GeC3 (space group No. 44) by r2SCAN → aggregate compressional wave velocity VP 10.64 km s⁻¹, transverse elastic wave velocity in the polycrystal 6.872 km s⁻¹, Debye temperature from elastic wave velocities 1093 K
CuAlCl4 (space group No. 82) by r2SCAN+D4+SOC (remark: doubtful: it relaxed to a cell whose proportions differ from the given one's by over 8%) → theoretical VBM–CBM gap 3.21 eV; vs expt.: CuAlCl4 (P-42c): optical gap 4.3 eV (powder, diffuse reflectance edge)
Ba2Er2O5 (space group C2/m), +2.25% biaxial strain in the (010) plane by r2SCAN → highest spin magnetic moment among all atomic sites 2.927 μB
LuSi2TaO8 (space group I-4m2) by PBEsol → theoretical minimum vertical band gap 3.743 eV